Simulation summary

formula, space group, measured, functional, remark, V/N [Å³ per atom]
Ba4La4Sb3As, Amm2, -, r2SCAN+SOC, -, 37
HHgOF, Pmn21, HHgOF (P212121): volume 12.59 Å³/atom (diffraction), r2SCAN meta-GGA, -, 13
YLu2Au5, Amm2, -, r2SCAN meta-GGA, -, 21
KZrF5, No. 71, "KZrF5 (P-1): volume 13.64 Å³/atom (293 K, diffraction)", HSE06 hybrid DFT, -, 21
ZnInAl10, C2/m, -, r2SCAN meta-GGA, -, 17
Y2Ni2O5, No. 84, -, GGA-PBEsol, -, 11
HfNb2TiO8, Cmm2, -, r2SCAN meta-GGA, -, 12
Y6Ag4AlGa, No. 12, -, HISS, -, 24
NbNi3, P63/mmc, NbNi3 (Pmmn): volume 12.32 Å³/atom (diffraction), GGA-PBEsol, -, 12
Mg8Ru3RhIr2Au2, No. 6, -, PET-OMAD-S (machine-learned potential), -, 15
LaC8, P6/mmm, -, GGA-PBEsol, -, 11
LaAuGa2, No. 12, -, GGA-PBEsol, -, 21
BaAg2InSn, Imm2, -, r2SCAN meta-GGA, -, 27
MgLaCuP2, No. 156, -, r2SCAN meta-GGA, -, 21
Ca2Sn2TeSeO12, No. 5, -, GGA-PBEsol, -, 13
fluorite-type PtGa2, -, volume 17.21 Å³/atom (diffraction), N12, -, 17
Mg2Ag2In, No. 127, -, r2SCAN+SOC, -, 20
Lu5ScIn2O, I4mm, -, GGA-PBEsol, -, 22
hcp Ca, -, "Ca (Fm-3m): volume 43.93 Å³/atom (298 K, diffraction)", MEAM (force field), -, 44
FeBi2, I4/mcm, -, PET-OMat-S (machine-learned potential), -, 24
AlHfNbO6, No. 102, -, HSE06 hybrid DFT, -, 11
ordered PtSe1.5S0.5, No. 12, -, r2SCAN+D3(BJ), -, 21
Ag2Al3, No. 12, -, r2SCAN meta-GGA, -, 16
Cs2Ca2H2ClF3, Fmmm, -, HSE06 hybrid DFT, -, 21
IrRh8, No. 139, -, PET-OMAD-S (machine-learned potential), -, 14
BaHfS3, No. 167, -, HSE06 hybrid DFT, -, 25
Ta4MoW3N4, No. 107, -, PET-OMat-S (machine-learned potential), -, 13
Zr2Ti2CrN5, I4mm, -, GGA-PBEsol, not the ground state, 10
CsTeSe3, No. 14, -, r2SCAN+D3(BJ), -, 34
NbNiAs, Pnma, -, GGA-PBEsol, -, 14
SnGe3C2, P3m1, -, r2SCAN meta-GGA, -, 17
YInN2, No. 47, -, SevenNet-l3i5 (machine-learned potential), -, 14